Simulation summary

ScAl₃O₆ (R3, rhombohedral) was studied in SevenNet-0 (machine-learned potential) (remark: without LO-TO splitting), where its highest optical phonon frequency at Γ equals 696 cm^-1.

Fe₃AlH (Pm3̄m, cubic) was studied in PBEsol, where its bulk modulus equals 201 GPa.

Ru₃PtVSi₅ (P4mm, tetragonal) was studied in MACE-MPA-0 (machine-learned potential), where its atomic volume equals 12.9 A^3/atom.

AuCu3Sn4 (P2/m) was studied in PBEsol, where its heat of formation equals -0.10 eV atom⁻¹.

Within PET-OMat-S (machine-learned potential), alpha-LiGaO2 (R-3m) (-0.5% uniaxial strain along [0001]) (remark: without LO-TO splitting) is found to have a highest optical phonon frequency at Γ of 560 cm^-1.

Within WC, PbSi₇C₈ (P3m1, trigonal) (remark: doubtful: the gap is so narrow that the bands may be crossed or inverted) is found to have a calculated VBM–CBM gap of 0.09 eV.

AlInO₃ (R3c, rhombohedral) was studied in PBE (remark: doubtful), where its direction-averaged hole mass m_h (harmonic mean) equals 2.648 m_0.

GdRh₅ (P6/mmm, hexagonal) was studied in WC, where its DOS within ~0.2 eV of E_F equals 1.237 states/eV per atom and its spin polarization P close to the Fermi level equals 2.93 %.

RhPd₂Ni (Pmm2, orthorhombic) was studied in PET-OMat-S (machine-learned potential), where its G_VRH equals 65.67 GPa, its VRH Young's modulus equals 175.3 GPa, its VRH Poisson's ratio equals 0.334, its speed of sound (longitudinal, polycrystalline) equals 4.879 km/s, its polycrystalline transverse sound velocity equals 2.433 km/s and its Debye characteristic temperature from elastic data equals 337.1 K.

Experiment gives unstrained SiS2 (Ibam) a volume of 24.96 Å³/atom (diffraction). Within PET-MAD-S 1.6+D3(BJ) (machine-learned potential), orthorhombic SiS₂ (-1.5% uniaxial strain along [010]) is found to have an atomic volume of 24.6 A^3/atom.

Within PBE0, BiTaC₂ (R3m, rhombohedral) is found to have a calculated smallest direct gap of 2.352 eV.

Within r2SCAN, rock salt LiCl (Fm3̄m, cubic) (-1% biaxial strain in the (001) plane) (remark: doubtful) is found to have a lowest zone-center optical phonon frequency (negative if imaginary) of 174.6 cm^-1.